[r²SCAN] LuCaPO in R-3m: theoretical Eg^dir = 2.241 eV
[GGA-PBEsol] Mo2Ru3Ni in #187: net magnetic moment μ = 0.05 Bohr magnetons per atom
[DFT-LDA] ordered Sc0.5In0.5N in #160, -1.5% biaxial strain in the (0001) plane: volume = 14.3 Å3/atom
[rev-vdW-DF2] Zr2S2SeTe in #156 (remark: without LO-TO splitting): highest optical phonon frequency at Γ = 315 cm^-1
[RS-DDH] δ-GaSe, +2% uniaxial strain along [11-20], other dimensions held: theoretical E_gap = 1.67 eV [experiment: GaSe (P63mc): band gap 3.5 eV (film, 1 layer, 77 K, scanning tunnelling spectroscopy)]
[r2SCAN+D3(BJ)-ATM] AgScI4 in I-4, at 3 GPa: theoretical Eg^dir = 2.861 eV
[GGA-PBEsol] Hg3TeS2 in #5: bulk modulus B0 = 20 GPa
[GGA-PBEsol] ScPt2Sn in #123: elastic modulus C44 = 47.49 GPa, direction-averaged ωp = 5.574 eV, ωp (basal plane) = 4.570 eV, ωp ∥ c = 7.173 eV, orientationally averaged ρλ figure of merit = 10.95 10⁻¹⁶ Ω m², (ρλ)_ab = 13.85 10⁻¹⁶ Ω m²
[HSE06+D3] YBrCl2 in #1: ρ_calc = 2.993 g/cm3, mean NN distance = 2.676 Å, a-axis lattice constant = 6.751 Å, b lattice parameter = 6.927 Å, cell length c = 6.950 Å, average nearest-neighbor distance at the 6-coordinate Y site = 2.691 Å
[PBEsol+SOC] PtNO2F6 in Cmmm: net magnetic moment μ = 0.05 Bohr magnetons per atom
[MACE-MPA-0 (machine-learned potential)] CaLiP in P63/mmc: volume = 19.3 Å3/atom
[r²SCAN] TaGe in #62: N(E) within ~0.2 eV of EF = 0.662 states/eV per atom
[PET-MAD-S 1.6 (machine-learned potential)] Au2InGaO4 in #187: modulus of rigidity (Hill average) = 39.68 GPa, Hill Young's modulus EH = 109.3 GPa, elastic modulus C11 = 190.6 GPa, elastic modulus C12 = 97.26 GPa, elastic modulus C13 = 113.1 GPa, elastic modulus C33 = 382.6 GPa
[revTPSS] Rb4BeP2 in #166 (remark: doubtful: it includes the strain energy of another functional's geometry): ΔEf = -0.37 eV/atom
[HSE] ordered Zr0.5Ti0.5Al3 in #187: ΔEf = -0.38 eV/atom
[r²SCAN] CaYZn4 in Immm: volume = 20.6 Å3/atom